Calculated properties

Task: estimate the rVV10 result for C4H6N2Te2Ge (space group Pmmn) (remark: doubtful: it relaxed to a cell whose proportions differ from the given one's by over 8%).
Answer: lowest zone-centre optic mode frequency (negative when imaginary) 17.79 cm⁻¹

Q: What does r²SCAN+rVV10 give for Ca<sub>2</sub>MnBr<sub>6</sub> (calcium manganese bromide) (space group R-3, rhombohedral)?
A: The net spin moment is 0.6 μB per atom.

Q: What does rev-vdW-DF2+SOC give for the U-Ni-In compound U<sub>2</sub>Ni<sub>2</sub>In (space group P4/mbm, tetragonal)?
A: The net spin moment is 0.4 μB per atom.

Task: estimate the PET-OMat-S (machine-learned potential) result for TiCuNS (space group R-3m, rhombohedral).
Answer: C<sub>44</sub> 51.02 GPa, Poisson's ratio from the Hill-averaged bulk and shear moduli 0.381, longitudinal sound speed in the polycrystalline material 5.801 km/s, transverse wave speed c<sub>T</sub> in a polycrystalline solid 2.548 km/s and Debye temperature (elastic) 364.3 K

Task: estimate the BEEF-vdW result for C<sub>8</sub>H<sub>2</sub>Cl<sub>4</sub>O<sub>4</sub> (space group C2/m, monoclinic) (at 6 GPa).
Answer: conduction-band effective mass 2.32 m_0

Q: What does PBEsol give for the Co-Ag-Al compound CoAg<sub>4</sub>Al<sub>3</sub> (space group R3m, rhombohedral) (no spin)?
A: The near-Fermi-level density of states (DOS, window half-width ≈ 0.4 eV) is 0.466 states/eV per atom and the energy difference ΔE relative to the calculation started from ferromagnetic (FM) order is 21.46 meV per Co atom.

Q: What does r²SCAN+D3(BJ) give for V<sub>4</sub>ZnAlC<sub>2</sub> (vanadium zinc aluminum carbide) (space group P-6m2, hexagonal) (+3% uniaxial strain along [1-100])?
A: The near-Fermi-level density of states (DOS, window half-width ≈ 0.2 eV) is 0.586 states/eV per atom, the strain-induced change in total energy is 9.683 meV/atom and the stress along the uniaxial loading direction (positive for tension) is 8.889 GPa.

Q: What does PBEsol give for the Pt-Fe-Co compound PtFeCo<sub>6</sub> (space group Cmmm, orthorhombic)?
A: The net spin moment is 1.6 μB per atom.

Task: estimate the r²SCAN+D3(BJ) result for HfTi<sub>2</sub>S<sub>6</sub> (hafnium titanium sulfide) (space group C2/m, monoclinic) (on the lattice of HfZr2S6).
Answer: m<sub>h</sub>* (harmonic average over directions) 0.803 m_0

Task: estimate the PET-OMat-S (machine-learned potential) result for the Ru-Co-Cu-Al compound RuCo<sub>2</sub>CuAl<sub>4</sub> (space group I4/mmm, tetragonal) (-1.5% biaxial strain in the (001) plane).
Answer: strain-induced change in total energy 3.435 meV/atom and ⟨σ<sub>∥</sub>⟩ (tension positive) -2.965 GPa

Task: estimate the PBEsol result for Ba2MgUO6 (space group Fm-3m) (+3% biaxial strain in the (111) plane) (remark: without LO-TO splitting).
Answer: maximum zone-center phonon frequency (no LO-TO splitting) 718 cm⁻¹
Measurements on unstrained Ba2MgUO6 (Fm-3m) find a highest zone-centre phonon of 753 cm⁻¹ (powder, Raman).

Q: What does AM05 give for the Ru-Ag-Pt-Al compound Ru<sub>4</sub>AgPt<sub>3</sub>Al<sub>8</sub> (space group I4/mmm, tetragonal)?
A: The calculated electronic band gap is 0.0 eV.

Q: What does r2SCAN give for the Rh-Co-Ti compound Rh<sub>3</sub>Co<sub>4</sub>Ti (space group Pmm2, orthorhombic) (remark: doubtful)?
A: The formation enthalpy is -0.1 eV/atom.

Task: estimate the HSE06 result for the Sr-Li-Cu compound SrLi<sub>2</sub>Cu (space group Cmcm, orthorhombic).
Answer: Hill shear modulus 11.19 GPa, Young's modulus (Voigt–Reuss–Hill average) 28.30 GPa, Poisson's ratio from the Hill-averaged bulk and shear moduli 0.264, longitudinal sound speed in the polycrystalline material 3.576 km/s, transverse wave speed c<sub>T</sub> in a polycrystalline solid 2.025 km/s and Debye temperature (elastic) 229.0 K

Task: estimate the r2SCAN result for VCr<sub>2</sub>AlB<sub>4</sub> (vanadium chromium aluminum boride) (space group Pmmm, orthorhombic).
Answer: Debye temperature (elastic) 1009 K

Task: estimate the GLLB-SC result for AgLi<sub>3</sub>Sr<sub>4</sub>Te<sub>4</sub>F<sub>4</sub> (space group I-42m, tetragonal).
Answer: calculated direct gap E<sub>g</sub>,dir 4.067 eV

Q: What does MS1 give for Mn<sub>6</sub>Te<sub>5</sub>S (space group R32, rhombohedral) (remark: not the ground state; doubtful: it relaxed to a cell whose proportions differ from the given one's by over 8%)?
A: The net spin moment is 2.5 μB per atom.

Task: estimate the LDA result for Rb4F3Br (space group Pmmm) (remark: doubtful: it includes the strain energy of another functional's geometry).
Answer: formation enthalpy -2.5 eV/atom

Q: What does PBEsol give for vanadium triiodide (VI<sub>3</sub>) (space group C2/m, monoclinic)?
A: The net spin moment is 0.5 μB per atom.
In the lab, VI3 (R-3) shows a saturation moment per atom of 0.3 μB (magnetization).

Task: estimate the HSE06 result for Nb12WO33 (space group C2) (+0.5% biaxial strain in the (100) plane).
Answer: calculated direct gap E<sub>g</sub>,dir 3.634 eV, strain-induced change in total energy 0.497 meV/atom and ⟨σ<sub>∥</sub>⟩ (tension positive) 1.266 GPa

Q: What does SevenNet-0 (machine-learned potential) give for URb2F6 (space group P-62m, hexagonal) (remark: without LO-TO splitting)?
A: The maximum zone-center phonon frequency (no LO-TO splitting) is 415 cm⁻¹.

Task: estimate the PBEsol result for the Co-Al compound Co<sub>7</sub>Al (space group Fm-3m, cubic) (+2.25% biaxial strain in the (001) plane).
Answer: net spin moment 1.2 μB per atom

Task: estimate the SOGGA11 result for the Co-Pt-Ni compound Co<sub>2</sub>PtNi (space group P4/mmm, tetragonal).
Answer: volume per atom 13 Å³/atom

Task: estimate the MS1 result for HgMn<sub>6</sub>Te<sub>7</sub> (mercury manganese telluride) (space group I-4m2, tetragonal) (remark: doubtful: it includes the strain energy of another functional's geometry).
Answer: formation enthalpy -0.4 eV/atom